DFT (PBEsol) gives Li substituting for B in CuBS2 [I-42d] (1 in 10) a substitution energy E_sub of -0.15 eV.
HISS predicts that the (010) surface plane of orthorhombic F₈MgSrZn₂ [Cmmm] (10.6 Å thick layer) has an E_vac − E_VBM of 9.83 eV.
r2SCAN+rVV10 gives the (100) surface plane of monoclinic HfMg₂O₄ [C2/m] (15.8 Å thick layer) an EA of 2.12 eV.
GW (G0W0 from PBEsol) predicts that wolframite-type indium tantalate has a calculated widest band gap in the vicinity of the Fermi level of 5.230 eV and a calculated electronic gap between occupied and empty levels of 5.230 eV.
MACE-MPA-0 (machine-learned potential) predicts that hexagonal IrPtTi [P6₃/mmc] has a mean atomic volume of 15.1 A^3/atom.
BEEF-vdW gives tetragonal AlCaSi [I4₁md] a calculated Eg of 0.00 eV. Experiment gives AlCaSi (P-6m2) a band gap of 0 eV (a metal, no gap).
r2SCAN meta-GGA gives the (001) surface of Ti8Nb [I4/mmm] (4.0 Å film) a specific surface energy of 1.62 J/m2.
r2SCAN+rVV10 predicts that a neutral H interstitial in tetragonal Cu₉Ga₂Zn [P4/mmm] (48-atom supercell, referenced to the pure elements) has a defect formation energy of 0.54 eV.
r2SCAN+SOC predicts that a neutral Si vacancy (site 2 of 3) in orthorhombic LaSi₃Sr [Cmcm] (30-atom supercell, referenced to the pure elements) (remark: doubtful: it includes the strain energy of another functional's geometry) has a defect formation energy of 0.08 eV.
HISS gives the (112̄0) surface plane of hexagonal Ni₂SnZr [P6₃/mmc] (10.6 Å thick layer) a density of states within about 0.2 eV of the Fermi energy of 0.401 states/eV per atom.
DFT (PBEsol) predicts that orthorhombic BaHf₂O₆Pb [Imm2] has a mean atomic volume of 14.1 A^3/atom.
WC gives orthorhombic AgKMgSe₂ [Cmme] a calculated widest band gap in the vicinity of the Fermi level of 1.756 eV and a calculated electronic gap between occupied and empty levels of 1.756 eV.
r2SCAN meta-GGA gives the (100) surface plane of tetragonal Co₃NiPt₄ [I4/mmm] (5.7 Å thick layer) a density of states within about 0.2 eV of the Fermi energy of 0.795 states/eV per atom, a spin polarization near the Fermi level of -62.74 % and a largest on-site spin moment of 2.282 μB.
rVV10 predicts that the (101̄0) surface plane of rhombohedral CdCl₆Rb₂Sn [R3̄] (6.6 Å thick layer) has a calculated minimum direct band gap of 2.526 eV.
r2SCAN meta-GGA gives a neutral Mg-on-V antisite in MgVRu2 [P4/mmm] (32-atom cell) a mean outward displacement of first-shell atoms from the defect site of 0.065 angstrom and a maximum host-atom displacement Δr_max of 0.068 angstrom.
OFR2 gives a K substitutional on Hf in tetragonal GeHf₂ [I4/mcm] (1/16 substitution) a density of states within about 0.4 eV of the Fermi energy of 0.645 states/eV per atom.